First-principles data

Crystal & Space group & Case & Method & Remark & Result & observed \\
\hline
ytterbium oxychloride (YbOCl) & #166 & pressure: 2 GPa & rVV10 & without LO-TO splitting & ω_max(Γ) 443 1/cm & - \\
InScCs2Te4 & #5 & - & DD-RSH-CAM & - & calculated minimum direct band gap 3.372 eV & - \\
Mg2Y3Li & P4/mmm & - & DFT-r2SCAN & - & volume 27.3 A^3/atom & - \\
ordered chalcopyrite zinc tin phosphide & - & (100) in-plane biaxial strain of +2.4% & PET-OMat-S+D3(BJ) (machine-learned potential) & - & isotropic average of the lattice thermal conductivity tensor at 300 K 35.49 W/m·K; phonon thermal conductivity κph in the plane normal to c at 300 K 35.07 W/m·K; c-axis lattice thermal conductivity at 300 K 36.34 W/m·K; mean κ_lat of the monoisotopic crystal at T = 300 K 40.69 W/m·K & unstrained ZnSnP2 (I-42d): thermal conductivity = 4.2 W/(m K) (polycrystal, 300 K, flash thermal diffusivity) \\